First-principles data

## monoclinic Rb2HfBr4I2 (space group C2/m), -2.4% uniaxial strain along [010]
hybrid DFT (HSE06) results
calculated lowest direct band-gap energy E_dir: 3.876 eV

## trigonal ordered Mg0.5Zn0.5O (space group P-3m1), at 10 GPa
PBE0 results
calculated lowest direct band-gap energy E_dir: 4.761 eV
measured: Mg0.5Zn0.5O (alloy, P63mc): band gap 4.5 eV (film)

## rhombohedral MgSnAsSb (space group R3m)
TM results
calculated lowest direct band-gap energy E_dir: 0.399 eV

## monoclinic silver diphosphide (space group P2_1/c)
GW (G0W0@r2SCAN) results
calculated lowest direct band-gap energy E_dir: 1.154 eV

## trigonal GaGeO3 (space group P-31m), -1.2% uniaxial strain along [11-20]
DD-PBE0 results
calculated lowest direct band-gap energy E_dir: 5.040 eV

## Li2LuYSe4 (space group P2/m)
hybrid DFT (HSE06) results
calculated lowest direct band-gap energy E_dir: 2.495 eV

## trigonal SrCaNI (space group P-3m1)
hybrid DFT (HSE06) results
calculated lowest direct band-gap energy E_dir: 3.103 eV

## monoclinic InAlBP3 (space group Cm)
DFT (r2SCAN) results
calculated lowest direct band-gap energy E_dir: 1.016 eV

## MgPb3Sn2S6 (space group P3m1)
r2SCANh results
calculated lowest direct band-gap energy E_dir: 0.657 eV

## monoclinic NaHClBr (space group Cm), +1.5% biaxial strain in the (100) plane
DFT (r2SCAN) results
calculated lowest direct band-gap energy E_dir: 5.298 eV

## orthorhombic Si2Ge3C (space group Imm2)
hybrid DFT (HSE06) results
remark: doubtful
calculated lowest direct band-gap energy E_dir: 0.640 eV

## wurtz-stannite Ag2CdSiS4, +1.6% biaxial strain in the (010) plane
B1WC results
calculated lowest direct band-gap energy E_dir: 2.086 eV
measured: unstrained Ag2CdSiS4 (Pmn21): band gap 2.56 eV (powder, diffuse reflectance)

## La2OSe2 (space group Ibam)
hybrid DFT (HSE06) results
calculated lowest direct band-gap energy E_dir: 1.800 eV

## chalcopyrite zinc germanium arsenide
PBEsol+D3(BJ) results
calculated lowest direct band-gap energy E_dir: 0.311 eV
measured: band gap 1.15 eV (chalcopyrite, at Γ)

## cubic aluminum tantalate (space group F-43m)
OFR2 results
calculated lowest direct band-gap energy E_dir: 4.952 eV

## trigonal In3Al3P2Sb4 (space group P3m1), at 3 GPa
hybrid DFT (HSE06) results
calculated lowest direct band-gap energy E_dir: 0.291 eV

## rhombohedral ordered CdS0.4Se0.6 (space group R-3m)
hybrid DFT (HSE06) results
calculated lowest direct band-gap energy E_dir: 0.823 eV

## monoclinic Sr2GeSe4 (space group P2_1/m), on the lattice of Sr2GeS4
RS-DDH results
calculated lowest direct band-gap energy E_dir: 2.390 eV
measured: unstrained Sr2GeSe4 (Ama2): band gap 2.0 eV (optical)

## orthorhombic LaAuTe2 (space group Pnnm)
BEEF-vdW results
calculated lowest direct band-gap energy E_dir: 1.742 eV

## monoclinic InGaSSe (space group Cm), -1.5% biaxial strain in the (001) plane
HSE06+D3(BJ) results
calculated lowest direct band-gap energy E_dir: 2.510 eV

## orthorhombic Cs3TaO2S2 (space group Imm2), at 1 GPa
hybrid DFT (HSE06) results
calculated lowest direct band-gap energy E_dir: 4.296 eV

## trigonal Al2BPAs2 (space group P3m1), at 9 GPa
hybrid DFT (HSE06) results
calculated lowest direct band-gap energy E_dir: 1.367 eV

## BaSi6N8O (space group Imm2), -3.6% biaxial strain in the (001) plane, other dimensions held
AM05 results
calculated lowest direct band-gap energy E_dir: 4.448 eV

## Föppl-structure lithium peroxide, +1.6% biaxial strain in the (10-10) plane, other dimensions held
DD-PBE0 results
calculated lowest direct band-gap energy E_dir: 5.763 eV
measured: unstrained LiO (P63/mmc): optical gap 3.0 eV (powder, 295 K, UV/Vis diffuse reflectance)